Computed values

intermetallic MnRu4CuGa2 [#123]; SCAN; electronic density of states near the Fermi level (within about 0.2 eV): 0.803 states/eV per atom; spin polarization P close to the Fermi level: 11.76 %; maximum atom-resolved spin moment: 2.938 Bohr magnetons
Ag2S [C2/m], on the lattice of In2S; WC; electronic density of states near the Fermi level (within about 0.2 eV): 0.155 states/eV per atom
Pt2Mo-type VNi2 [Immm], +1.2% biaxial strain in the (001) plane; HSE06; electronic density of states near the Fermi level (within about 0.2 eV): 0.628 states/eV per atom; Fermi-surface average of v_F: 4.857 10⁵ m/s; E_strain: 4.138 meV/atom; average in-plane stress (σ_xx + σ_yy)/2 (tensile > 0): 4.867 GPa
intermetallic Co4Pt5Cu [#123]; r2SCAN; electronic density of states near the Fermi level (within about 0.2 eV): 0.714 states/eV per atom; spin polarization P close to the Fermi level: -57.14 %; polycrystalline shear modulus in the Voigt-Reuss-Hill approximation: 94.40 GPa; VRH Young's modulus: 248.9 GPa; C11: 442.8 GPa; C12: 92.54 GPa
TiZrCN [#99]; optB86b-vdW; electronic density of states near the Fermi level (within about 0.2 eV): 0.263 states/eV per atom
gold copper iron oxide (AuCuFe2O4) [#187], (0001) in-plane biaxial strain of -2.4%; r2SCAN; electronic density of states near the Fermi level (within about 0.2 eV): 0.249 states/eV per atom; spin polarization P close to the Fermi level: -50.27 %; maximum atom-resolved spin moment: 4.075 Bohr magnetons; average in-plane stress (σ_xx + σ_yy)/2 (tensile > 0): -6.411 GPa
ordered AlP0.2As0.8 [#166], uniaxially strained by +2.4% along [0001]; r2SCAN; electronic density of states near the Fermi level (within about 0.2 eV): 0.309 states/eV per atom; E_strain: 3.874 meV/atom; uniaxial stress σ (positive in tension): 3.142 GPa
CuAl2-type Ta2Ni [I4/mcm]; LDA; electronic density of states near the Fermi level (within about 0.2 eV): 1.011 states/eV per atom
Rh2CuGe [Fm-3m]; PBEsol+SOC; electronic density of states near the Fermi level (within about 0.2 eV): 0.394 states/eV per atom; Fermi-surface average of v_F: 5.078 10⁵ m/s; polycrystalline shear modulus in the Voigt-Reuss-Hill approximation: 78.53 GPa; VRH Young's modulus: 211.7 GPa; C11: 306.3 GPa; C12: 194.2 GPa
Ti2FeIr2CoAl2 [P-4m2]; AM05; electronic density of states near the Fermi level (within about 0.2 eV): 0.373 states/eV per atom; spin polarization P close to the Fermi level: 3.47 %; maximum atom-resolved spin moment: 0.897 Bohr magnetons
UCu2Si2 [P4/nmm], +1% biaxial strain in the (100) plane; PBEsol; electronic density of states near the Fermi level (within about 0.2 eV): 1.558 states/eV per atom; spin polarization P close to the Fermi level: 79.33 %; maximum atom-resolved spin moment: 1.909 Bohr magnetons; E_strain: 1.971 meV/atom; average in-plane stress (σ_xx + σ_yy)/2 (tensile > 0): 1.988 GPa; vs lab value: unstrained UCu2Si2 (I4/mmm): ordered moment 2 μB (for U, neutron powder diffraction)
TiTaNiCu2 [P4/nmm], -3.6% biaxial strain in the (110) plane, other dimensions held; r²SCAN+rVV10; electronic density of states near the Fermi level (within about 0.2 eV): 0.454 states/eV per atom
intermetallic SrMg2Cd2 [#139]; HISS; electronic density of states near the Fermi level (within about 0.2 eV): 0.510 states/eV per atom; C11: 25.20 GPa; C12: 39.82 GPa; C13: 29.50 GPa; C33: 54.72 GPa; C44: 23.75 GPa
tantalum disilicide [#12], -3% strain along [001], no Poisson relaxation; OFR2; electronic density of states near the Fermi level (within about 0.2 eV): 0.561 states/eV per atom
VS [Pnma], +1.6% uniaxial strain along [100]; rSCAN; electronic density of states near the Fermi level (within about 0.2 eV): 0.900 states/eV per atom
AlB2-type molybdenum diboride, uniaxially strained by -1% along [1-100]; HISS; electronic density of states near the Fermi level (within about 0.2 eV): 0.392 states/eV per atom; Fermi-surface average of v_F: 7.977 10⁵ m/s; E_strain: 1.520 meV/atom; uniaxial stress σ (positive in tension): -5.546 GPa
intermetallic HfTiAg [#107]; LAK; electronic density of states near the Fermi level (within about 0.2 eV): 0.373 states/eV per atom; Fermi-surface average of v_F: 4.808 10⁵ m/s
Ag7Ga2 [P-3m1], +1% uniaxial strain along [0001]; PBEsol; electronic density of states near the Fermi level (within about 0.2 eV): 0.267 states/eV per atom; E_strain: 0.492 meV/atom; uniaxial stress σ (positive in tension): 1.031 GPa
CmSi2 [I41/amd]; WC; electronic density of states near the Fermi level (within about 0.2 eV): 0.669 states/eV per atom; spin polarization P close to the Fermi level: -39.94 %; maximum atom-resolved spin moment: 6.379 Bohr magnetons
cesium hexafluoroiridate(IV) [#225], (111) in-plane biaxial strain of +2%; vdW-DF-C09; electronic density of states near the Fermi level (within about 0.2 eV): 0.914 states/eV per atom; spin polarization P close to the Fermi level: -97.74 %; maximum atom-resolved spin moment: 0.668 Bohr magnetons
intermetallic Mg2Hf2Sc [#139]; HSE06; electronic density of states near the Fermi level (within about 0.2 eV): 0.660 states/eV per atom
intermetallic Nb4Al3Mo2 [#164]; PBEsol; electronic density of states near the Fermi level (within about 0.2 eV): 0.804 states/eV per atom; C11: 238.9 GPa; C12: 180.6 GPa; C13: 118.3 GPa; C33: 306.4 GPa; C44: 36.56 GPa
intermetallic Pd6NiAl2 [#69]; LDA; electronic density of states near the Fermi level (within about 0.2 eV): 0.611 states/eV per atom
intermetallic ReIr3 [#194]; r2SCAN (remark: doubtful); electronic density of states near the Fermi level (within about 0.2 eV): 0.760 states/eV per atom